Relaxed structures from a DFT study of Ca on Ta's site in Ta3N5 (Cmcm)

They can include metastable forms and reference structures, such as a clean host or a free molecule. Learned potentials proposed many of the starting structures, and made any amorphous part.

A periodic cell (CaN50Ta29, charge -3), relaxed in r2SCAN with forces of up to 0.15 eV/Å left:
80
Lattice="0 -10.2616 0 0 0 10.2984 -9.6807 -5.1308 0" pbc="T T T"
Ta -7.761 -11.647 0.642
Ta -3.861 -11.618 0.61
N -0.002 -7.003 0.591
Ta -9.678 -6.527 0.569
Ta -5.814 -6.488 0.614
Ta -1.917 -6.517 0.645
N -5.774 -12.244 0.711
N -7.741 -7.114 0.749
N -3.91 -7.116 0.701
N -1.938 -1.976 0.752
N -9.674 -14.988 1.084
N -7.735 -9.776 1.225
N -3.86 -9.766 1.229
N -5.823 -4.634 1.229
N -1.954 -4.643 1.223
Ta -5.799 -13.321 2.572
N -7.601 -12.477 2.574
Ca -0.007 -8.25 2.573
Ta -7.766 -8.247 2.571
Ta -3.897 -8.194 2.573
N -5.822 -7.514 2.572
N -2.098 -7.34 2.571
Ta -1.936 -3.115 2.57
N -0.003 -2.49 2.572
N -3.864 -2.392 2.571
N -7.727 -9.776 3.922
N -3.858 -9.766 3.916
N -5.823 -4.635 3.917
N -1.957 -4.643 3.923
N -9.669 -14.989 4.061
N -5.774 -12.243 4.431
N -7.743 -7.114 4.391
N -3.912 -7.117 4.44
N -1.939 -1.977 4.39
Ta -7.764 -11.647 4.506
Ta -3.863 -11.618 4.537
Ta -5.818 -6.487 4.534
Ta -1.921 -6.513 4.503
N -0.004 -7.004 4.552
Ta 0.001 -1.398 4.581
Ta -7.733 -8.92 5.766
Ta -3.873 -8.883 5.762
Ta 0.001 -8.931 5.761
Ta -5.806 -3.753 5.761
Ta -1.945 -3.788 5.769
N -7.731 -13.437 5.918
N -9.676 -8.355 5.917
N -5.81 -8.297 5.923
N -1.939 -8.31 5.921
N -3.862 -3.163 5.918
N -7.686 -10.742 6.391
N -3.868 -10.743 6.377
N -5.808 -5.612 6.376
N -1.995 -5.611 6.388
N -0.004 -0.525 6.434
N -5.788 -12.969 7.721
N -9.671 -12.892 7.721
Ta -7.728 -12.28 7.722
Ta -3.85 -12.287 7.724
N -7.73 -7.842 7.724
N -3.876 -7.839 7.722
Ta -9.666 -7.195 7.723
Ta -5.799 -7.157 7.724
Ta -1.916 -7.149 7.724
N -1.938 -2.713 7.721
N -9.678 -5.657 9.012
N -7.676 -10.744 9.054
N -3.866 -10.744 9.065
N -5.805 -5.613 9.066
N -1.991 -5.612 9.051
N -7.733 -13.439 9.527
N -9.678 -8.358 9.529
N -5.811 -8.299 9.525
N -1.939 -8.309 9.524
N -3.863 -3.164 9.528
Ta -7.737 -8.919 9.676
Ta -3.877 -8.882 9.678
Ta -0.001 -8.931 9.679
Ta -5.808 -3.753 9.681
Ta -1.947 -3.79 9.674

A periodic cell (CaN50Ta29, charge -1), relaxed in r2SCAN with forces of up to 0.59 eV/Å left:
80
Lattice="0 -10.2616 0 0 0 10.2984 -9.6807 -5.1308 0" pbc="T T T"
N -0.003 -7.161 0.544
Ta -7.719 -11.658 0.649
Ta -3.843 -11.622 0.629
Ta -9.674 -6.52 0.574
Ta -5.827 -6.492 0.623
N -5.775 -12.238 0.699
N -3.906 -7.117 0.694
Ta -1.953 -6.525 0.65
N -7.731 -7.144 0.759
N -1.942 -2.011 0.756
N -7.745 -9.803 1.214
N -3.864 -9.763 1.23
N -1.934 -4.669 1.212
N -5.821 -4.631 1.226
N -0.003 -0.085 1.915
Ta -5.789 -13.32 2.572
N -7.602 -12.468 2.571
Ta -7.776 -8.272 2.574
Ta -3.9 -8.191 2.573
Ca -0.006 -8.198 2.57
N -5.798 -7.51 2.574
N -2.088 -7.322 2.571
Ta -1.91 -3.137 2.573
N 0 -2.721 2.578
N -3.881 -2.38 2.571
N -0.004 -0.081 3.251
N -7.73 -9.802 3.93
N -3.858 -9.764 3.916
N -1.949 -4.668 3.931
N -5.821 -4.631 3.919
N -5.777 -12.241 4.442
N -7.731 -7.144 4.387
N -3.905 -7.119 4.45
N -1.946 -2.013 4.388
Ta -7.723 -11.655 4.498
Ta -3.845 -11.622 4.522
Ta -5.83 -6.49 4.522
Ta -1.956 -6.52 4.495
N -0.004 -7.159 4.596
Ta -9.677 -6.52 4.589
Ta -7.752 -8.896 5.754
Ta -3.909 -8.883 5.753
Ta -5.775 -3.753 5.755
Ta -1.938 -3.761 5.755
N -9.679 -8.283 5.932
N -5.833 -8.296 5.939
N -3.848 -3.162 5.933
N -7.703 -13.448 5.961
Ta -0.003 -8.688 5.969
N -1.972 -8.317 5.967
N 0.001 -0.39 6.297
N -7.681 -10.731 6.375
N -3.862 -10.734 6.366
N -5.809 -5.604 6.368
N -2.009 -5.599 6.376
N -5.745 -12.91 7.723
N -9.679 -12.831 7.718
Ta -7.578 -12.193 7.724
Ta -3.807 -12.24 7.725
N -7.78 -7.772 7.722
N -3.929 -7.79 7.724
Ta -9.666 -7.057 7.726
Ta -5.848 -7.116 7.722
Ta -2.086 -7.062 7.723
N -1.896 -2.642 7.72
N -7.66 -10.727 9.064
N -3.85 -10.734 9.076
N -5.809 -5.603 9.075
N -2.025 -5.595 9.063
N -9.678 -5.517 9.16
N -7.706 -13.447 9.484
Ta -0.005 -8.685 9.461
N -9.68 -8.281 9.511
N -5.834 -8.296 9.508
N -1.973 -8.316 9.479
N -3.848 -3.161 9.516
Ta -7.754 -8.894 9.694
Ta -3.914 -8.883 9.688
Ta -5.776 -3.753 9.687
Ta -1.938 -3.761 9.692

A periodic cell (CaN50Ta29, charge -3), relaxed in r2SCAN with forces of up to 0.19 eV/Å left:
80
Lattice="0 -10.2616 0 0 0 10.2984 -9.6807 -5.1308 0" pbc="T T T"
Ta -7.749 -11.642 0.623
Ta -3.863 -11.633 0.63
Ta -9.677 -6.491 0.586
Ta -5.809 -6.501 0.632
Ta -1.921 -6.513 0.623
N -0.001 -7.083 0.728
N -5.804 -12.231 0.757
N -7.75 -7.087 0.759
N -3.878 -7.1 0.757
N -1.933 -1.957 0.76
N -7.754 -9.794 1.236
N -3.907 -9.781 1.236
N 0.001 -9.769 1.151
N -5.784 -4.65 1.236
N -1.94 -4.664 1.234
N -0.007 -2.517 2.52
N -7.736 -12.712 2.565
Ta -7.767 -8.265 2.572
Ta -0.015 -8.285 2.613
Ta -3.899 -8.239 2.568
N -5.824 -7.555 2.555
N -1.954 -7.591 2.568
Ta -5.811 -3.107 2.572
Ta -1.944 -3.135 2.572
N -3.867 -2.419 2.553
N -0.002 -9.859 3.744
N -7.69 -9.789 3.922
N -3.875 -9.768 3.928
N -1.986 -4.663 3.918
N -5.795 -4.637 3.928
N -5.775 -12.216 4.346
N -3.908 -7.078 4.347
N 0 -7.013 4.309
N -7.748 -7.103 4.358
N -1.941 -1.982 4.361
Ta -3.853 -11.62 4.538
Ta -5.829 -6.488 4.541
Ta -0.003 -1.341 4.481
Ta -7.745 -11.67 4.558
Ta -1.939 -6.541 4.561
Ta -7.745 -8.912 5.739
Ta -1.926 -3.781 5.733
Ta -3.891 -8.864 5.768
Ta -5.779 -3.732 5.771
Ca -9.673 -14.007 5.859
N -7.6 -13.288 5.944
N -9.675 -8.485 5.919
N -5.809 -8.254 5.912
N -2.069 -8.161 5.95
N -3.857 -3.124 5.917
N -0.01 -0.735 6.306
N -7.692 -10.722 6.394
N -3.857 -10.73 6.379
N -5.825 -5.598 6.378
N -1.982 -5.592 6.393
Ta -7.713 -12.264 7.721
Ta -3.841 -12.271 7.732
N -7.733 -7.862 7.738
Ta -9.671 -7.189 7.668
Ta -5.814 -7.141 7.734
Ta -1.939 -7.134 7.722
N -1.933 -2.732 7.738
N -5.748 -12.971 7.777
N -3.919 -7.836 7.78
N -9.672 -12.756 7.864
N -9.672 -5.624 9.032
N -7.684 -10.736 9.091
N -3.865 -10.738 9.075
N -5.804 -5.608 9.075
N -1.983 -5.607 9.092
N -7.721 -13.437 9.546
N -1.953 -8.311 9.543
Ta -0.002 -8.889 9.633
N -9.679 -8.328 9.586
N -5.823 -8.279 9.569
N -3.854 -3.146 9.57
Ta -7.756 -8.893 9.685
Ta -3.892 -8.886 9.678
Ta -5.797 -3.755 9.679
Ta -1.933 -3.765 9.682

A periodic cell (CaN50Ta29, charge -1), relaxed in r2SCAN with forces of up to 0.27 eV/Å left:
80
Lattice="0 -10.2616 0 0 0 10.2984 -9.6807 -5.1308 0" pbc="T T T"
Ta -7.741 -11.571 0.623
Ta -3.884 -11.621 0.608
Ta -5.761 -6.487 0.594
Ta -9.635 -6.446 0.554
N -9.665 -12.169 0.75
N -7.719 -7.063 0.746
Ta -1.916 -6.502 0.691
N -1.908 -1.931 0.731
N -5.814 -12.204 0.76
N -3.861 -7.103 0.784
N -9.67 -14.873 1.143
N -3.889 -9.771 1.215
N -7.773 -9.712 1.218
N -5.81 -4.658 1.228
N -1.939 -4.628 1.239
N -1.922 -7.576 2.549
Ta -5.819 -3.127 2.547
Ta -1.953 -3.063 2.529
N -3.877 -2.435 2.514
Ta -9.64 -13.426 2.609
N -7.738 -12.692 2.553
Ta -3.855 -8.297 2.639
Ta -7.72 -8.21 2.595
N -5.771 -7.571 2.62
N -9.675 -7.484 2.561
N -9.603 -14.987 3.784
N -3.789 -9.825 3.925
N -7.72 -9.725 3.921
N -5.714 -4.682 3.923
N -1.895 -4.611 3.87
N -9.676 -12.162 4.332
N -5.811 -12.243 4.303
N -7.734 -7.026 4.41
Ta -1.881 -6.403 4.385
N -1.994 -2.082 4.354
Ta -0.049 -1.365 4.422
Ta -3.916 -11.653 4.519
N -3.754 -7.214 4.501
Ta -7.731 -11.61 4.558
Ta -5.741 -6.55 4.562
Ta -5.777 -3.767 5.732
Ca -9.594 -13.936 5.842
Ta -7.705 -8.821 5.769
Ta -1.918 -3.748 5.781
N -7.558 -13.25 5.946
Ta -3.619 -9.04 5.91
N -5.777 -8.308 5.928
N -3.849 -3.201 5.912
N -0.004 -3.044 5.912
N -1.904 -9.824 6.244
N -1.892 -5.708 6.282
N -0.956 -0.531 6.312
N -4.271 -10.86 6.351
N -7.76 -10.665 6.372
N -5.812 -5.613 6.384
Ta -3.922 -12.277 7.696
Ta -7.697 -12.208 7.713
N -3.763 -7.81 7.657
N -7.757 -7.716 7.712
Ta -5.78 -7.159 7.669
N -1.974 -2.82 7.74
Ta -0.106 -1.954 7.7
N -5.77 -12.999 7.793
N -9.669 -12.71 7.835
Ta -1.885 -6.971 7.875
N -9.636 -5.531 8.98
N -7.676 -10.674 9.085
N -3.797 -10.731 9.056
N -5.754 -5.606 9.073
N -1.945 -5.552 9.122
N -7.721 -13.372 9.539
N -5.77 -8.283 9.492
N 0 -3.08 9.482
Ta -9.652 -13.941 9.644
Ta -7.728 -8.82 9.648
N -1.925 -8.252 9.587
N -3.868 -3.144 9.595
Ta -3.84 -8.883 9.682
Ta -5.806 -3.751 9.669
Ta -1.955 -3.678 9.714

A periodic cell (CaN50Ta29, charge +1), relaxed in r2SCAN with forces of up to 0.78 eV/Å left:
80
Lattice="0 -10.2616 0 0 0 10.2984 -9.6807 -5.1308 0" pbc="T T T"
Ta -7.689 -11.647 0.584
Ta -3.859 -11.615 0.64
Ta -9.675 -6.737 0.567
Ta -5.809 -6.485 0.633
Ta -1.981 -6.513 0.587
N -5.795 -12.221 0.743
N -0.001 -7.217 0.668
N -3.882 -7.094 0.746
N -7.732 -7.073 0.805
N -1.947 -1.949 0.798
N -7.747 -9.808 1.217
N -3.895 -9.767 1.231
N -1.942 -4.676 1.217
N -5.794 -4.636 1.229
N 0 -10.052 2.011
N -7.721 -12.667 2.559
Ta -7.736 -8.291 2.573
Ta -3.919 -8.228 2.569
Ta -0.007 -7.992 2.563
N -5.808 -7.559 2.554
N -1.959 -7.525 2.561
Ta -1.966 -3.161 2.573
Ta -5.782 -3.099 2.569
N -0.003 -2.61 2.561
N -3.874 -2.427 2.553
N 0.001 -10.02 3.276
N -3.863 -9.755 3.919
N -5.796 -4.623 3.921
N -7.621 -9.769 3.952
N -2.045 -4.643 3.95
N -5.767 -12.206 4.346
N -9.679 -12.096 4.297
N -7.734 -7.075 4.342
N -3.913 -7.077 4.346
N -1.95 -1.954 4.349
Ta -3.86 -11.597 4.531
Ta -5.818 -6.468 4.535
Ta -1.977 -6.52 4.55
Ta -7.7 -11.647 4.552
Ta 0 -1.684 4.664
Ca -9.677 -13.988 5.712
Ta -7.691 -8.929 5.772
Ta -3.902 -8.865 5.757
Ta -1.986 -3.793 5.765
Ta -5.77 -3.733 5.758
N -7.595 -13.285 5.91
N -9.676 -8.411 5.867
N -5.821 -8.244 5.92
N -2.078 -8.157 5.913
N -3.853 -3.117 5.926
N -0.002 -0.678 6.291
N -7.703 -10.725 6.407
N -3.862 -10.722 6.373
N -5.829 -5.589 6.374
N -1.986 -5.592 6.405
Ta -7.644 -12.286 7.676
Ta -3.822 -12.236 7.736
N -7.783 -7.821 7.746
Ta -2.022 -7.151 7.674
Ta -5.842 -7.108 7.734
Ta -9.672 -7.048 7.726
N -9.679 -12.856 7.788
N -5.739 -12.941 7.769
N -3.937 -7.815 7.769
N -1.891 -2.689 7.751
N -7.687 -10.744 9.067
N -3.865 -10.733 9.08
N -5.797 -5.603 9.078
N -1.99 -5.613 9.067
N -9.679 -5.558 9.246
Ta -0.006 -8.714 9.431
N -7.709 -13.441 9.53
N -1.971 -8.311 9.527
N -9.678 -8.302 9.639
N -5.836 -8.274 9.56
N -3.847 -3.148 9.56
Ta -7.72 -8.922 9.667
Ta -3.908 -8.887 9.676
Ta -5.782 -3.758 9.673
Ta -1.972 -3.788 9.663

A periodic cell (CaN50Ta29, charge -2, atomic moments summing to 0.7 μB), relaxed in r2SCAN with forces of up to 0.15 eV/Å left:
80
Lattice="0 -10.2616 0 0 0 10.2984 -9.6807 -5.1308 0" pbc="T T T"
Ta -7.736 -11.646 0.62
Ta -3.861 -11.635 0.632
Ta -9.674 -6.5 0.591
Ta -5.808 -6.501 0.633
Ta -1.933 -6.514 0.618
N 0 -7.096 0.732
N -5.802 -12.234 0.758
N -7.746 -7.094 0.758
N -3.877 -7.102 0.76
N -1.932 -1.964 0.757
N -0.003 -9.775 1.145
N -7.738 -9.804 1.239
N -3.894 -9.782 1.234
N -5.794 -4.652 1.234
N -1.955 -4.674 1.238
N -0.002 -2.51 2.502
N -7.734 -12.704 2.563
Ta -7.743 -8.278 2.567
Ta -0.012 -8.258 2.584
Ta -3.889 -8.243 2.57
N -5.815 -7.569 2.554
N -1.948 -7.581 2.567
Ta -5.812 -3.11 2.574
Ta -1.957 -3.146 2.566
N -3.869 -2.432 2.551
N -9.671 -14.998 3.72
N -7.697 -9.792 3.927
N -3.869 -9.77 3.929
N -1.969 -4.665 3.926
N -5.797 -4.638 3.929
N -9.679 -12.186 4.316
N -7.745 -7.113 4.346
N -1.94 -1.989 4.344
N -5.778 -12.213 4.35
N -3.902 -7.08 4.351
Ta 0 -1.344 4.355
Ta -3.855 -11.619 4.535
Ta -5.823 -6.487 4.537
Ta -7.752 -11.676 4.563
Ta -1.928 -6.55 4.563
Ta -7.726 -8.902 5.738
Ta -1.949 -3.772 5.733
Ta -3.887 -8.868 5.769
Ta -5.786 -3.735 5.774
Ca -9.675 -14.065 5.873
N -7.603 -13.298 5.945
N -9.677 -8.402 5.939
N -5.815 -8.259 5.913
N -2.069 -8.173 5.947
N -3.856 -3.13 5.916
N -0.022 -0.868 6.266
N -7.747 -10.715 6.391
N -3.854 -10.737 6.377
N -5.831 -5.604 6.377
N -1.944 -5.584 6.389
Ta -7.723 -12.273 7.715
Ta -3.845 -12.273 7.738
Ta -5.815 -7.143 7.74
Ta -1.937 -7.144 7.715
N -5.752 -12.966 7.775
N -7.733 -7.88 7.756
N -3.921 -7.832 7.776
Ta -9.673 -7.223 7.778
N -1.939 -2.749 7.758
N -9.676 -12.78 7.856
N -9.672 -5.613 9.005
N -7.678 -10.743 9.088
N -3.862 -10.742 9.077
N -5.806 -5.611 9.078
N -1.985 -5.615 9.088
N -7.723 -13.436 9.541
N -1.955 -8.31 9.536
Ta -0.005 -8.865 9.637
N -9.679 -8.342 9.609
N -5.817 -8.285 9.574
N -3.861 -3.152 9.576
Ta -7.738 -8.907 9.688
Ta -3.889 -8.889 9.678
Ta -5.801 -3.756 9.678
Ta -1.951 -3.776 9.685

A periodic cell (CaN50Ta29, atomic moments summing to 0.7 μB), relaxed in r2SCAN with forces of up to 0.68 eV/Å left:
80
Lattice="0 -10.2616 0 0 0 10.2984 -9.6807 -5.1308 0" pbc="T T T"
Ta -7.701 -11.649 0.59
Ta -3.852 -11.622 0.636
Ta -9.673 -6.613 0.631
Ta -5.815 -6.492 0.63
Ta -1.97 -6.517 0.591
N -5.796 -12.219 0.74
N -0.001 -7.241 0.671
N -3.882 -7.092 0.744
N -7.739 -7.098 0.791
N -1.938 -1.97 0.785
N -7.767 -9.813 1.224
N -3.891 -9.769 1.228
N -1.926 -4.682 1.222
N -5.799 -4.639 1.224
N -9.678 -15.198 1.978
N -7.723 -12.654 2.555
Ta -7.743 -8.291 2.573
Ta -3.909 -8.23 2.569
Ta -0.01 -8.072 2.567
N -5.809 -7.559 2.551
N -1.959 -7.519 2.558
Ta -1.955 -3.16 2.569
Ta -5.793 -3.099 2.566
N -0.002 -2.606 2.566
N -3.873 -2.423 2.55
N -9.678 -15.135 3.349
N -7.649 -9.782 3.945
N -3.869 -9.761 3.918
N -2.018 -4.653 3.939
N -5.797 -4.628 3.918
N -5.769 -12.211 4.346
N -3.912 -7.078 4.346
N 0 -6.997 4.3
N -7.736 -7.097 4.352
N -1.947 -1.976 4.357
Ta -7.715 -11.659 4.548
Ta -3.858 -11.609 4.531
Ta -5.822 -6.476 4.536
Ta -1.964 -6.528 4.547
Ta 0.001 -1.583 4.631
Ca -9.676 -13.985 5.725
Ta -1.966 -3.786 5.748
Ta -7.713 -8.916 5.756
Ta -3.903 -8.867 5.756
Ta -5.771 -3.735 5.755
N -7.595 -13.292 5.918
N -9.678 -8.395 5.877
N -5.822 -8.251 5.922
N -2.078 -8.162 5.92
N -3.852 -3.123 5.926
N -0.003 -0.672 6.302
N -7.704 -10.719 6.398
N -3.855 -10.725 6.371
N -5.832 -5.593 6.372
N -1.985 -5.589 6.397
Ta -7.648 -12.271 7.675
Ta -3.822 -12.249 7.735
N -7.778 -7.826 7.744
Ta -9.672 -7.082 7.726
Ta -5.841 -7.122 7.734
Ta -2.018 -7.14 7.673
N -1.896 -2.695 7.748
N -5.739 -12.937 7.766
N -9.678 -12.83 7.79
N -3.936 -7.81 7.767
N -7.699 -10.739 9.071
N -3.859 -10.735 9.076
N -5.8 -5.605 9.075
N -1.972 -5.61 9.072
N -9.678 -5.547 9.242
Ta -0.007 -8.709 9.431
N -7.707 -13.442 9.522
N -1.973 -8.313 9.517
N -9.678 -8.272 9.63
N -5.838 -8.278 9.555
N -3.842 -3.149 9.557
Ta -7.748 -8.908 9.681
Ta -3.91 -8.888 9.672
Ta -5.779 -3.756 9.669
Ta -1.942 -3.774 9.674

A periodic cell (CaN100Ta59, charge -3), relaxed in r2SCAN:
160
Lattice="5.8084 -5.1308 10.2984 5.8084 -5.1308 -10.2984 13.553 5.1308 0" pbc="T T T"
Ta 15.497 -1.345 -9.675
N 13.564 -1.96 -9.542
N 5.81 -4.724 -9.226
Ta 13.561 -3.09 -7.724
Ta 9.685 -3.047 -7.724
N 11.632 -2.387 -7.724
N 15.493 -2.414 -7.724
N 9.65 -4.626 -6.385
N 13.549 -4.634 -6.382
N 15.522 0.499 -6.384
N 5.813 -4.724 -6.221
N 9.714 -1.979 -5.856
N 13.564 -1.96 -5.905
N 17.42 -1.986 -5.901
N 21.301 -1.983 -5.901
Ta 9.675 -6.475 -5.774
Ta 7.717 -1.372 -5.793
Ta 11.617 -1.364 -5.755
Ta 15.496 -1.345 -5.771
Ta 19.361 -1.39 -5.711
Ta 5.809 -3.786 -4.532
Ta 13.557 -3.753 -4.536
Ta 17.419 -3.766 -4.531
Ta 9.679 -3.744 -4.537
Ta 15.492 1.387 -4.538
N 3.87 -3.156 -4.372
N 7.749 -3.155 -4.37
N 11.629 -3.162 -4.374
N 15.49 -3.16 -4.386
N 19.36 -3.202 -4.361
N 13.541 1.96 -4.396
N 9.693 -5.606 -3.939
N 13.555 -5.602 -3.935
N 7.804 -0.462 -3.893
N 11.626 -0.477 -3.915
N 15.482 -0.479 -3.928
N 19.357 -0.507 -3.838
N 11.617 -7.79 -2.609
Ta 9.686 -7.135 -2.569
Ta 13.555 -7.136 -2.568
N 9.684 -2.69 -2.573
N 13.558 -2.688 -2.576
N 17.414 -2.712 -2.572
N 21.298 -2.709 -2.574
Ta 3.878 -2.005 -2.579
Ta 7.747 -2.005 -2.58
Ta 11.619 -2.022 -2.569
Ta 15.49 -2.014 -2.578
Ta 19.361 -2.036 -2.569
N 11.606 2.419 -2.576
N 15.49 2.422 -2.574
Ta 13.552 3.095 -2.579
N 5.809 -2.659 -2.539
N 9.616 -5.592 -1.255
N 13.613 -5.592 -1.255
N 17.434 -5.608 -1.233
N 21.291 -5.61 -1.221
N 3.885 -0.476 -1.21
N 7.748 -0.471 -1.213
N 11.607 -0.487 -1.225
N 15.504 -0.483 -1.227
N 19.347 -0.478 -1.209
N 9.678 -8.286 -0.776
N 13.556 -8.287 -0.779
N 3.872 -3.159 -0.755
N 11.617 -3.164 -0.76
N 15.487 -3.152 -0.759
N 19.349 -3.171 -0.752
N 13.551 1.929 -0.788
N 9.681 1.971 -0.762
N 7.743 -3.148 -0.75
Ta 11.616 -8.917 -0.617
Ta 5.807 -3.755 -0.619
Ta 9.67 -3.772 -0.626
Ta 13.558 -3.774 -0.624
Ta 17.422 -3.759 -0.616
Ta 21.3 -3.744 -0.611
Ta 7.748 1.378 -0.613
Ta 11.609 1.365 -0.618
Ta 15.501 1.369 -0.622
N 11.616 -6.994 0.589
Ta 9.704 -6.501 0.646
Ta 13.526 -6.503 0.645
Ta 17.426 -6.495 0.607
Ta 7.744 -1.359 0.621
Ta 11.613 -1.371 0.618
Ta 15.485 -1.366 0.616
Ta 19.359 -1.359 0.618
Ta 3.867 -1.344 0.626
Ta 13.553 3.741 0.563
N 15.522 -7.11 0.707
N 21.265 -1.98 0.708
N 17.416 -1.972 0.762
N 5.803 -1.95 0.765
N 9.677 -1.947 0.766
N 13.551 -1.949 0.765
N 11.612 3.145 0.752
N 15.492 3.148 0.753
N 5.807 -4.635 1.233
N 9.684 -4.623 1.217
N 13.546 -4.625 1.217
N 17.419 -4.645 1.229
N 21.331 -4.632 1.235
N 3.841 0.504 1.236
N 7.739 0.497 1.233
N 11.607 0.48 1.228
N 15.496 0.482 1.227
Ca 11.616 -8.249 2.575
N 9.528 -7.318 2.575
N 13.706 -7.317 2.575
Ta 5.797 -3.1 2.575
Ta 9.675 -3.109 2.575
Ta 13.546 -3.11 2.575
Ta 17.419 -3.106 2.575
Ta 21.293 -3.051 2.575
N 3.868 -2.419 2.575
N 7.741 -2.423 2.575
N 11.614 -2.424 2.575
N 15.486 -2.429 2.575
N 19.348 -2.401 2.575
Ta 11.627 2.02 2.575
Ta 15.473 2.021 2.575
N 13.552 2.662 2.575
N 5.807 -4.635 3.917
N 9.684 -4.623 3.933
N 13.547 -4.625 3.933
N 17.42 -4.645 3.921
N 11.607 0.48 3.922
N 15.496 0.482 3.923
N 17.416 -1.972 4.388
N 21.265 -1.981 4.441
N 5.803 -1.95 4.385
N 9.677 -1.948 4.384
N 13.551 -1.949 4.385
Ta 9.704 -6.501 4.504
Ta 7.744 -1.359 4.53
Ta 11.612 -1.371 4.533
Ta 15.484 -1.366 4.534
Ta 19.359 -1.359 4.533
N 11.616 -6.994 4.561
Ta 5.808 -3.755 5.768
Ta 9.671 -3.772 5.776
Ta 13.559 -3.774 5.773
Ta 17.423 -3.759 5.765
Ta 15.502 1.369 5.771
N 3.873 -3.159 5.905
N 11.618 -3.164 5.91
N 15.488 -3.152 5.91
N 7.744 -3.148 5.9
N 9.617 -5.593 6.405
N 11.607 -0.486 6.375
N 15.504 -0.483 6.378
N 19.347 -0.478 6.359
N 9.684 -2.69 7.723
N 13.557 -2.688 7.726
Ta 11.619 -2.022 7.719
Ta 15.49 -2.014 7.728
N 19.358 -0.507 8.988
N 11.629 -3.162 9.525
Ta 9.678 -3.744 9.687
